Simulation summary

Compound  Space group  Case  Method  Result  measured
FeAlO3  R32  at 6 gigapascals  PBEsol+U  average volume per atom 9.0 A^3/atom  FeAlO3 (Pna21) at ambient pressure: volume = 9.85 Å³/atom (298 K, diffraction)
HfTaNb2N4  P2/m  -  LDA  DOS within ~0.2 eV of E_F 0.380 states/eV per atom  -
TiV2NbO8  Pmmm  -  PBEsol  net magnetization 0.23 Bohr magnetons per atom  -
ZnAl6SiN8  Pm  -  HSE06@PBE  calculated E_g (direct) 5.180 eV  -
ordered NiGe0.5Si0.5  Pmc2_1  +1.5% (001) biaxial strain  WC  DOS within ~0.2 eV of E_F 0.307 states/eV per atom; strain energy 3.886 meV per atom; average in-plane normal stress (+ tensile, − compressive) 3.174 GPa  -
MoReSe4  P-6m2  -  PBE  net magnetization 0.04 Bohr magnetons per atom  -
hexagonal close-packed Sn  -  -  GFN1-xTB (tight binding)  average volume per atom 20.1 A^3/atom  Sn (I41/amd): volume = 27.05 Å³/atom (diffraction)
TiHfNbN3  P3m1  -  PET-OMat-S (machine-learned potential)  bulk modulus 264 GPa  -